DFT results

- NiAs-type NbS (P63/mmc), at 2.5 GPa: MS2 volume 15.5 A^3/atom [experiment: NbS (P63/mmc) at ambient pressure: volume 15.42 Å³/atom (diffraction)]
- CuC2N3 (Pnma): DD-RSH-CAM computed band gap E_g 5.57 eV
- Sr2Pt3CuSn4 (P-4m2): SOGGA volume 22.3 A^3/atom
- PdPt4Ni3 (I4/mmm): DFT-PBEsol volume 13.4 A^3/atom
- Pu3Ge (P4mm): DFT (r2SCAN) average DOS within approximately ±0.4 eV of the Fermi level 1.531 states/eV per atom, maximum site-projected spin moment 5.422 μB
- Fe5Co2Pd (I-4m2): MACE-MPA-0 (machine-learned potential) (remark: doubtful: the cells may differ in a second way, such as a distortion that only some of them made, so their differences needn't come from the stated change) heat of formation 0.03 eV/atom
- Sr5N2Se2 (C2/m), biaxially strained by +3% in the (001) plane: DD-RSH-CAM computed band gap E_g 1.80 eV
- Fe2Pt (P-3m1), at 20 GPa: r2SCAN-L volume 12.3 A^3/atom
- Pd5Bi (Cmme), +1.5% strain applied along the [100] axis: DFT (r2SCAN) volume 16.4 A^3/atom
- anatase (TiO2), biaxially strained by -3% in the (001) plane: Buckingham (force field) energy difference ΔE with respect to the unstrained lattice 28.73 meV per atom, avg. in-plane stress (+ = tension) -13.73 GPa
- BTe (Fmm2): HSE06+D3 computed direct gap E_g,dir 3.159 eV
- YRh2GaSi (P4/nmm): hybrid DFT (HSE06) (remark: without LO-TO splitting) highest-frequency Γ mode without LO–TO splitting 433 cm-1
- VRhAuZn (I-4m2): DFT (LDA) net magnetization 0.29 μ_B/atom
- Mn3PtNi2 (Pmma): hybrid DFT (HSE06) net magnetization 2.34 μ_B/atom
- Pb2CdH6 (I4/mmm): DFT (r2SCAN) heat of formation 0.42 eV/atom
- TaCo3 (R-3m): DFT (r2SCAN) average DOS within approximately ±0.4 eV of the Fermi level 0.889 states/eV per atom
- Ba4Au2SbP (P2/m): DFT (r2SCAN) volume 39.0 A^3/atom
- Sr3Ag2Zn2As4 (P-3m1): PET-MAD-S 1.6 (machine-learned potential) modulus of rigidity (Hill average) 31.86 GPa, polycrystalline Young's modulus (Hill) 80.04 GPa, C11 114.6 GPa, C12 35.93 GPa, C13 29.75 GPa, C33 80.61 GPa
- ScCu4Cd (F-43m): hybrid DFT (HSE06) (remark: without LO-TO splitting) highest-frequency Γ mode without LO–TO splitting 288 cm-1
- InGa5P2Sb4 (P3m1), at 3 GPa: WC computed band gap E_g 0.00 eV
- W3NP (I4/mcm): mBEEF (remark: doubtful: it includes the strain energy of another functional's geometry) heat of formation 0.12 eV/atom
- BiVSe4 (C2/m): rev-vdW-DF2 ρ_calc 6.612 g/cc, mean nearest-neighbour (NN) spacing 2.571 angstrom, unit-cell parameter a 12.90 angstrom, b 3.664 angstrom, unit-cell edge length c 7.007 angstrom, conventional-cell β 119.1 deg
- Hg2SiTe4 (I-42m): hybrid DFT (HSE06) volume 34.7 A^3/atom
- Ag7In3 (C2/m): hybrid DFT (HSE06) (remark: doubtful) average DOS within approximately ±0.2 eV of the Fermi level 0.231 states/eV per atom
- Ir3Co4Pt (P4mm): DFT-PBEsol average DOS within approximately ±0.2 eV of the Fermi level 1.300 states/eV per atom, spin polarization ratio near the Fermi energy -14.48 %, maximum site-projected spin moment 1.672 μB, orbital moment m_orb of the most strongly magnetic element 0.057 μB
- Ba2PbZr3O9 (C2): hybrid DFT (HSE06) computed direct gap E_g,dir 5.154 eV
- Sb2AsS2 (C2/m), +1.5% biaxial strain in the (001) plane: HSE06+D3 computed direct gap E_g,dir 0.757 eV, energy difference ΔE with respect to the unstrained lattice 2.333 meV per atom, avg. in-plane stress (+ = tension) 1.051 GPa
- Ru2Pt (P-3m1), at 20 GPa: DFT-PBEsol net magnetization 0.35 μ_B/atom
- Si7C (Pm): DFT (LDA) average DOS within approximately ±0.2 eV of the Fermi level 0.079 states/eV per atom
- MgIn2O4 (Cmce): hybrid DFT (HSE06) computed band gap E_g 2.26 eV
- Mg8TiSi3O16 (Pm): r2SCAN+rVV10 (remark: doubtful: it includes the strain energy of another functional's geometry) heat of formation -3.17 eV/atom
- CoNiCl6 (P-31m), +1% strain applied along the [0001] axis: rev-vdW-DF2 volume 21.3 A^3/atom